Calculated properties

According to BLYP, Y3Ga5O12 (space group Ia-3d) has a unit-cell edge length a of 12.531 Å. As measured, it has a = 12.277 Å (cubic). According to RPBE, MoPt2-type VPt$_{2}$ (space group Immm) has a unit-cell edge length a of 2.758 Å, a b-axis length of 3.842 Å and a cell length c of 8.472 Å. As measured, VPt2 (Immm) has a = 2.73, b = 3.8, c = 8.323 Å (diffraction, on the paper's own axes). At the revPBE+D3 level, malayaite (CaSnSiO$_{5}$) shows a unit-cell edge length a of 6.696 Å, a b-axis length of 8.959 Å, a cell length c of 7.172 Å and a β angle of 113.23 degrees. Measurements on it find a = 6.668 Å (X-ray diffraction, on the paper's own axes). According to optB86b-vdW, Na2O2 (space group P-62m) has a unit-cell edge length a of 6.209 Å and a cell length c of 4.464 Å. Measurements on Na2O2 (P-62m) find a = 6.22, c = 4.47 Å (hexagonal). At the HSE06 hybrid DFT level, perovskite BaZrS$_{3}$ (space group Pnma) shows a unit-cell edge length a of 7.116 Å, a b-axis length of 9.989 Å and a cell length c of 7.007 Å. Experimentally, it has a = 7.076, b = 9.991, c = 7.027 Å (single crystal, 296 K, single-crystal X-ray diffraction, on the paper's own axes). According to AM05, RbTiO(PO4) (space group Pna21) has a unit-cell edge length a of 13.016 Å, a b-axis length of 6.535 Å and a cell length c of 10.590 Å. In experiments on it, a = 12.995, b = 6.518, c = 10.582 Å (diffraction, on the paper's own axes). According to DFT (PBEsol), Ti2SnC MAX phase (space group P63/mmc) has a unit-cell edge length a of 3.138 Å and a cell length c of 13.646 Å. Measurements on it find a = 3.163, c = 13.679 Å (211 MAX phase). At the r²SCAN-L level, Na2Ga2GeS6 (space group Fdd2) shows a unit-cell edge length a of 12.604 Å, a b-axis length of 22.616 Å and a cell length c of 7.270 Å. In the lab, Na2Ga2GeS6 (Fdd2) shows a = 12.405, b = 22.73, c = 7.274 Å (293 K, diffraction, on the paper's own axes). At the vdW-DF2 level, NaSi3BO8 (space group P-1) shows a unit-cell edge length a of 6.914 Å, a b-axis length of 7.298 Å, a cell length c of 7.544 Å, a lattice angle α of 115.65 degrees, a β angle of 100.67 degrees and a γ of 106.83 degrees. Experiment gives it a = 7.839, b = 12.373, c = 6.807 Å (triclinic feldspar, B ordered in T1o, single crystal, 300 K, C-1 setting, single-crystal X-ray diffraction, on the paper's own axes). According to LAK, CuSiO3·H2O (space group R-3) has a unit-cell edge length a of 14.653 Å and a cell length c of 7.806 Å. In experiments on it, a = 14.61, c = 7.8 Å (dioptase (phenacite type), 298 K, X-ray diffraction). At the B3LYP level, karrooite (MgTi2O5) (space group Cmcm) shows a unit-cell edge length a of 3.731 Å, a b-axis length of 9.775 Å and a cell length c of 10.101 Å. Experiment gives MgTi2O5 (Cmcm) a = 3.745, b = 9.728, c = 9.99 Å (diffraction, on the paper's own axes). At the MS2 level, MnP-type PtGe (space group Pnma) shows a unit-cell edge length a of 5.712 Å, a b-axis length of 3.693 Å and a cell length c of 6.065 Å. Experimentally, it has a = 5.75, b = 3.72, c = 6.11 Å (powder, X-ray diffraction, on the paper's own axes).